Calculated properties

In3Al3PSb5 (P3m1); PET-MAD-S 1.6 (machine-learned potential); volume: 30.5 Å³/atom
ZrS2 (P-3m1); PBE+D3(BJ) (remark: without LO-TO splitting); maximum zone-center phonon frequency (no LO-TO splitting): 324 cm^-1 [experiment: highest zone-centre phonon = 332.7 cm⁻¹ (1T trigonal (phase I), powder, Raman scattering)]
molybdenum dioxide, 2D sheet, +4% equibiaxial in-plane strain; DFT (PBEsol); IP: 6.34 eV
HfSSe, 2D sheet; PW91; CBM depth below vacuum: 5.00 eV
FeNi₃ (#166), [0001] axis strained uniaxially by -3.6%; DFT (PBEsol); volume: 10.4 Å³/atom [experiment: unstrained FeNi3 (Pm-3m): volume = 11.14 Å³/atom (diffraction)]
ordered WSe₀.₅S₁.₅, 2D sheet; DFT (PBEsol) (remark: doubtful); IP: 5.27 eV
Al5P3Sb2 (R3m); MACE-MPA-0 (machine-learned potential); C44: 29.98 GPa
CrO₈RbSn₃ (#8); PBE+U; largest single-site spin moment (m_max): 2.960 μB
chalcopyrite zinc silicon arsenide, (100) in-plane biaxial strain of -3%; DFT (PBE); CBM effective mass: 0.35 m₀
SSeZr, 2D sheet, +1.6% equibiaxial in-plane strain; DFT (PBEsol); CBM effective mass: 0.45 m₀
LaYTa2O8 (P2), -0.5% uniaxial strain along [010]; DFT (PBE); harmonic mean of the directional hole effective masses: 2.276 m₀
ordered In₀.₅Ga₀.₅As (#166); DFT (PBEsol); density of states N(E) averaged over approximately EF ± 0.2 eV: 0.541 states/eV per atom; ⟨vF⟩: 8.021 10⁵ m/s
Hf₂MgO₅ (#63), at p = 5 GPa; MACE-MPA-0 (machine-learned potential); volume: 13.1 Å³/atom
BiS₆Sb₃, 2D sheet; HSE06 hybrid DFT; calculated direct gap Eg,dir: 1.548 eV
AuCoIn₂ (#65); DFT (PBE) (remark: doubtful); total magnetic moment per atom: 0.24 Bohr magnetons per atom
Li₅O₅Ta (#12), [100] axis strained uniaxially by -1.6%; DFT (PBE); CBM effective mass: 0.96 m₀
B₃N₂P (#8), [010] axis strained uniaxially by -1.2%; MACE-MPA-0+D3(BJ) (machine-learned potential) (remark: doubtful: it relaxed to a cell whose proportions differ from the given one's by over 8%); volume: 7.5 Å³/atom
ordered MnSe₀.₅Te₀.₅ (#123); MACE-MPA-0 (machine-learned potential) (remark: not the ground state); Hill shear modulus: 27.53 GPa; VRH Young's modulus: 69.35 GPa; isotropic Poisson ratio (VRH): 0.260; polycrystalline longitudinal sound velocity: 3.776 km s⁻¹; vt (polycrystal): 2.152 km s⁻¹; Debye temperature from elastic constants: 253.8 K
Ni2AgGe (Fm-3m), on the lattice of Ni2ZnGe; MACE-MPA-0 (machine-learned potential); C11: 235.3 GPa; C12: 238.2 GPa; C44: 38.85 GPa
TiSiO4 (P-421m); DFT (PBEsol); harmonic mean of the directional hole effective masses: 1.911 m₀
lead chloride (#225); r2SCAN meta-GGA; bulk modulus: 43 GPa [experiment: PbCl2 (Pnma): bulk modulus = 34 GPa (powder, high-pressure XRD equation of state)]
CaHg₅ (#216); PBE+D3(BJ) (remark: doubtful); total density of states (TDOS) at EF: 0.549 states/eV per atom
lithium gallate (#99); rev-vdW-DF2; ΔEf: -1.68 eV/atom
D019 SnV₃; DFT (PBEsol); volume: 15.0 Å³/atom [experiment: volume = 15.99 Å³/atom (diffraction)]